Simulation summary

Q: What does PBEsol give for MoRuSi (F$\bar{4}$3m, no. 216) (remark: without LO-TO splitting)?
A: The maximum zone-center phonon frequency (no LO-TO splitting) is 315 1/cm.

Q: What does PBEsol give for ordered HgS$_{0.5}$Se$_{0.5}$ (P3m1, no. 156) ((0001) plane strained biaxially by -3.6%) (remark: without LO-TO splitting)?
A: The maximum zone-center phonon frequency (no LO-TO splitting) is 265 1/cm.

Q: What does MACE-MPA-0 (machine-learned potential) give for MoPt (P4/mmm, no. 123) (with the lattice vectors of CoPt) (remark: without LO-TO splitting)?
A: The maximum zone-center phonon frequency (no LO-TO splitting) is 286 1/cm.

Q: What does EAM (force field) give for L12 PdAu$_{3}$ (-3% [001] uniaxial strain) (remark: without LO-TO splitting)?
A: The maximum zone-center phonon frequency (no LO-TO splitting) is 150 1/cm.

Q: What does SevenNet-0 (machine-learned potential) give for Ge$_{2}$InNbO$_{6}$ (Amm2, no. 38) (remark: without LO-TO splitting)?
A: The maximum zone-center phonon frequency (no LO-TO splitting) is 724 1/cm.

Task: estimate the SevenNet-0 (machine-learned potential) result for PdCu$_{5}$Sn$_{2}$ (Pm, no. 6) (remark: without LO-TO splitting).
Answer: maximum zone-center phonon frequency (no LO-TO splitting) 193 1/cm

Q: What does PBE give for 2H-SiC (P63mc) (-0.75% biaxial strain in the (0001) plane) (remark: without LO-TO splitting)?
A: The maximum zone-center phonon frequency (no LO-TO splitting) is 822 1/cm.
In experiments on unstrained SiC (3-layer polytype, F-43m), the highest zone-centre phonon is 795 cm⁻¹ (Raman).

Task: estimate the MACE-MPA-0 (machine-learned potential) result for KNa$_{2}$AuO$_{2}$ (Imm2, no. 44) (remark: without LO-TO splitting).
Answer: maximum zone-center phonon frequency (no LO-TO splitting) 624 1/cm

Task: estimate the MACE-MPA-0 (machine-learned potential) result for BeZnTe2 (P3m1) (remark: without LO-TO splitting).
Answer: maximum zone-center phonon frequency (no LO-TO splitting) 462 1/cm

Q: What does GFN1-xTB (tight binding) give for ordered AlAs$_{0.5}$P$_{0.5}$ (P3m1, no. 156) ((10$\bar{1}$0) in-plane biaxial strain of +3%, no out-of-plane cell relaxation) (remark: without LO-TO splitting)?
A: The maximum zone-center phonon frequency (no LO-TO splitting) is 350 1/cm.

Task: estimate the PET-OMat-S (machine-learned potential) result for ScAg (Pm-3m) (on the lattice of LaAg) (remark: without LO-TO splitting).
Answer: maximum zone-center phonon frequency (no LO-TO splitting) 44 1/cm

Task: estimate the SevenNet-l3i5 (machine-learned potential) result for MoP (P6$_{3}$/mmc, no. 194) (remark: without LO-TO splitting).
Answer: maximum zone-center phonon frequency (no LO-TO splitting) 404 1/cm
Measurements on MoP (P-6m2) find a highest zone-centre phonon of 409 cm⁻¹ (single crystal, Raman at room temperature).

Q: What does r²SCAN give for cesium hexachloroplatinate (Cs2PtCl6) (Fm-3m) (remark: without LO-TO splitting)?
A: The maximum zone-center phonon frequency (no LO-TO splitting) is 331 1/cm.
Experiment gives it a highest zone-centre phonon of 338.9 cm⁻¹ (low-temperature Raman).

Q: What does PET-MAD-S 1.6 (machine-learned potential) give for Li2SrTa2Se7 (I4/mmm) (remark: without LO-TO splitting)?
A: The maximum zone-center phonon frequency (no LO-TO splitting) is 362 1/cm.

Task: estimate the GFN1-xTB (tight binding) result for W$_{3}$SnS$_{4}$Se$_{4}$ (Pmm2, no. 25) (remark: doubtful: it relaxed to a cell whose proportions differ from the given one's by over 8%; without LO-TO splitting).
Answer: maximum zone-center phonon frequency (no LO-TO splitting) 393 1/cm

Q: What does MACE-MPA-0 (machine-learned potential) give for ordered Ga$_{0.5}$Al$_{0.5}$N (P3m1, no. 156) (remark: without LO-TO splitting)?
A: The maximum zone-center phonon frequency (no LO-TO splitting) is 698 1/cm.

Task: estimate the MACE-MPA-0 (machine-learned potential) result for CdVN$_{2}$ (R$\bar{3}$m, no. 166) (remark: without LO-TO splitting).
Answer: maximum zone-center phonon frequency (no LO-TO splitting) 482 1/cm

Task: estimate the MACE-MPA-0 (machine-learned potential) result for CaZn5O6 (P31m) (remark: without LO-TO splitting).
Answer: maximum zone-center phonon frequency (no LO-TO splitting) 523 1/cm

Q: What does PBE give for a sheet of SnS2 (+1% uniaxial strain along a shortest lattice vector) (remark: without LO-TO splitting)?
A: The maximum zone-center phonon frequency (no LO-TO splitting) is 341 1/cm.

Q: What does PET-MAD-S 1.6 (machine-learned potential) give for Ga4PAs2Sb (Pm) (remark: without LO-TO splitting)?
A: The maximum zone-center phonon frequency (no LO-TO splitting) is 334 1/cm.

Task: estimate the SevenNet-l3i5 (machine-learned potential) result for GeZr2O6 (C222) (remark: without LO-TO splitting).
Answer: maximum zone-center phonon frequency (no LO-TO splitting) 941 1/cm

Task: estimate the PET-OMat-S (machine-learned potential) result for FeNiGe$_{2}$ (Pmc2$_{1}$, no. 26) (remark: without LO-TO splitting).
Answer: maximum zone-center phonon frequency (no LO-TO splitting) 299 1/cm

Task: estimate the EAM (force field) result for Co$_{2}$Cu (I4/mmm, no. 139) (remark: without LO-TO splitting).
Answer: maximum zone-center phonon frequency (no LO-TO splitting) 282 1/cm

Task: estimate the rigid-ion Morse (force field) result for SrTiO$_{3}$ (R3m, no. 160) (remark: doubtful; without LO-TO splitting).
Answer: maximum zone-center phonon frequency (no LO-TO splitting) 689 1/cm
In experiments on SrTiO3 (cubic perovskite, Pm-3m), the highest zone-centre phonon is 546 cm⁻¹ (earlier experimental reports).

Q: What does PET-MAD-S 1.6+D3(BJ) (machine-learned potential) give for YSc2InN4 (R-3m) (remark: without LO-TO splitting)?
A: The maximum zone-center phonon frequency (no LO-TO splitting) is 661 1/cm.

Q: What does PBE give for Ca$_{2}$AuAs (Fm$\bar{3}$m, no. 225) ((110) plane strained biaxially by -1.5%) (remark: without LO-TO splitting)?
A: The maximum zone-center phonon frequency (no LO-TO splitting) is 200 1/cm.

Q: What does SevenNet-l3i5 (machine-learned potential) give for Ru$_{3}$CoNi$_{4}$ (P2/m, no. 10) (remark: without LO-TO splitting)?
A: The maximum zone-center phonon frequency (no LO-TO splitting) is 297 1/cm.

Task: estimate the rev-vdW-DF2 result for RhAl3 (Pm-3m) (remark: without LO-TO splitting).
Answer: maximum zone-center phonon frequency (no LO-TO splitting) 346 1/cm

Q: What does SevenNet-l3i5 (machine-learned potential) give for SrLaSn$_{2}$O$_{6}$ (R32, no. 155) (remark: without LO-TO splitting)?
A: The maximum zone-center phonon frequency (no LO-TO splitting) is 440 1/cm.

Q: What does r²SCAN give for Mg$_{2}$TiO$_{4}$ (Fd$\bar{3}$m, no. 227) (with the lattice vectors of Mg$_{2}$SiO$_{4}$) (remark: without LO-TO splitting)?
A: The maximum zone-center phonon frequency (no LO-TO splitting) is 884 1/cm.
In the lab, unstrained Mg2TiO4 (alloy, Fd-3m) shows a highest zone-centre phonon of 728 cm⁻¹ (Raman spectroscopy).

Task: estimate the EAM (force field) result for NiPd (P4/nmm, no. 129) (remark: without LO-TO splitting).
Answer: maximum zone-center phonon frequency (no LO-TO splitting) 265 1/cm

Task: estimate the PET-OMat-S (machine-learned potential) result for CdZn$_{2}$PAs (P4mm, no. 99) (remark: without LO-TO splitting).
Answer: maximum zone-center phonon frequency (no LO-TO splitting) 240 1/cm